Calculated properties

LDA gives MoSSe (P-6m2) (-0.8% uniaxial strain along [1-100]) a computed minimum direct energy gap of 0.934 eV.

PBEsol predicts that monoclinic LiNbO2S (Cc) has a formation enthalpy of -2.00 eV atom⁻¹.

PBEsol predicts that γ-Nb5Si3 (remark: doubtful: the average over energy may be far from the value at the Fermi level itself, and can even change the other way) has a density of states within about 0.4 eV of the Fermi energy of 0.688 states/eV per atom.

GLLB-SC predicts that trigonal ordered GaSe0.25S0.75 (P-3m1) (P-3m1 order with 17% unlike pairs) has a hole eff. mass (directional harmonic avg.) of 0.434 m_e.

HSE06@PBE gives monoclinic ordered Ge0.5Si0.5O2 (P21/c) a computed bandgap energy of 4.56 eV.

PBEsol predicts that rutile GeO2 (P42/mnm) (+1% biaxial strain in the (001) plane) has a computed minimum direct energy gap of 1.474 eV. As measured, unstrained GeO2 (rutile, P42/mnm) has a band gap of 4.68 eV (10 K, optical absorption).

PBEsol predicts that monoclinic ordered Sn0.25Si0.75O2 (C2) (+1.5% biaxial strain in the (001) plane) has a computed minimum direct energy gap of 3.538 eV.

r²SCAN predicts that PbSi2CGe2 (P3m1) has a formation enthalpy of 0.37 eV atom⁻¹.

r²SCAN+rVV10 gives rhombohedral ordered InSe0.5S0.5 (R3m) a CBM effective mass of 0.13 m_e.

PBE+D3(BJ) predicts that an isolated sheet of BiSbSeTe2 has a computed bandgap energy of 0.75 eV.

LDA predicts that monoclinic Y2AlInN4 (Cm) has a formation enthalpy of -1.34 eV atom⁻¹.

WC gives Al2PAs (P-4m2) a computed minimum direct energy gap of 1.372 eV.

revPBE predicts that BCT-ZnO (-1.5% uniaxial strain along [100]) has a computed minimum direct energy gap of 0.878 eV. As measured, unstrained ZnO (wurtzite, P63mc) has a band gap of 3.2 eV.

PBE predicts that an isolated sheet of ScTaSe2Te2 has a density of states within about 0.2 eV of the Fermi energy of 0.272 states/eV per atom.

PET-OMat-S (machine-learned potential) predicts that Al5As4Sb (R3m) (+1.6% uniaxial strain along [0001]) has a volume of 25.0 Å3/atom.

PBE predicts that rhombohedral ordered Sn1.5Ge1.5As4 (R3) has a G_VRH of 14.82 GPa, a Hill-averaged Young's modulus of 39.03 GPa, an elastic stiffness constant C11 of 59.51 GPa, an elastic stiffness constant C12 of 20.49 GPa, an elastic stiffness constant C13 of 20.97 GPa and an elastic stiffness constant C33 of 77.88 GPa.

PET-OMAD-S (machine-learned potential) predicts that trigonal ordered W0.25Mo0.75N (P-3m1) has a G_VRH of 180.9 GPa, a Hill-averaged Young's modulus of 463.2 GPa, an elastic stiffness constant C11 of 539.1 GPa, an elastic stiffness constant C12 of 235.1 GPa, an elastic stiffness constant C13 of 241.6 GPa and an elastic stiffness constant C33 of 668.1 GPa.

PBE gives cubic SrTiO3 (Pm-3m) (+3% uniaxial strain along [111], other dimensions held) an avg. NN distance rNN of 2.150 Å, a distance from oxygen to the closest atom in its first coordination shell of 1.991 Å and a maximum first-shell O–neighbour separation r_max of 1.991 Å.

PBE predicts that magnetite (Fe3O4) has a formation enthalpy of -1.30 eV atom⁻¹. In the lab, it shows a formation enthalpy of -1118 kJ/mol, or -1.655 eV/atom (cubic).

PBEsol gives orthorhombic MnTe (Cmcm) (-3% uniaxial strain along [010]) a length of lattice vector a of 3.936 Å, a lattice constant b of 7.166 Å, a lattice parameter c of 5.875 Å, a crystal density of 7.317 g cm⁻³, an avg. NN distance rNN of 2.738 Å and a distance from manganese to the closest atom in its first coordination shell of 2.738 Å. As measured, unstrained MnTe (hexagonal, P63/mmc) has a density of 6 g/cm³ (298 K).

LDA gives zinc-blende HgSe (F-43m) (-1.2% biaxial strain in the (001) plane) (remark: without LO-TO splitting) a maximum zone-center phonon frequency (no LO-TO splitting) of 143 cm⁻¹. In the lab, unstrained HgSe (F-43m) shows a highest zone-centre phonon of 133 cm⁻¹ (90 K, Raman scattering).

r²SCAN predicts that rhombohedral ordered Hf0.5Zr0.5O2 (R-3m) has a length of lattice vector a of 3.580 Å, a lattice parameter c of 17.54 Å, a crystal density of 8.541 g cm⁻³ and an avg. NN distance rNN of 2.183 Å.

PBEsol gives LuYAl2O6 (P4/mmm) (at 20 GPa) a volume of 9.2 Å3/atom.

r²SCAN gives rhombohedral BaFe2TiO6 (R3) (+2% uniaxial strain along [0001], other dimensions held) a hole eff. mass (directional harmonic avg.) of 1.710 m_e, a maximum local spin moment of 3.957 Bohr magnetons, a strain energy per atom of 3.057 meV per atom and a stress along the uniaxial loading direction (positive for tension) of 4.487 GPa.